Calculated properties

At the PBEsol+D3(BJ)-ATM level, Ca2H3NO6 in P-62m (remark: doubtful: it includes the strain energy of another functional's geometry) shows a formation energy of -1.71 eV per atom. At the DFT (LDA) level, Nb3Co3GeSi2 in P-6 shows a formation energy of -0.65 eV per atom. At the DFT (LDA) level, MoTl2B2 in Imm2 (remark: doubtful: it includes the strain energy of another functional's geometry) shows a formation energy of 0.65 eV per atom. At the SCAN level, ordered Hf0.5Ti0.5VN2 in P2/m (remark: doubtful: it includes the strain energy of another functional's geometry) shows a formation energy of -1.55 eV per atom. At the SevenNet-0 (machine-learned potential) level, Pd8Pb3Si in P-6m2 shows a formation energy of -0.30 eV per atom. At the DFT-PBEsol level, GdNiSb in F-43m shows a formation energy of -0.93 eV per atom. At the PET-OMat-S (machine-learned potential) level, ZrWN2 in R-3m shows a formation energy of -0.86 eV per atom. According to rev-vdW-DF2, NbPtSe2Te2 in P2/m has a formation energy of -0.36 eV per atom. At the PET-MAD-S 1.6 (machine-learned potential) level, TiAl3N4 in P-43m shows a formation energy of -1.52 eV per atom. According to DFT (LDA), Ga2BP3 in P3m1 has a formation energy of -0.22 eV per atom. At the DFT (LDA) level, Ti3TaSi4 in Pmmm shows a formation energy of -0.55 eV per atom. Measurements on CoHf (Pm-3m) find a formation enthalpy of -85.6 kJ/mol (298 K, direct synthesis calorimetry). At the DFT-PBEsol level, B2 CoHf (remark: not the ground state) shows a formation energy of -0.41 eV per atom.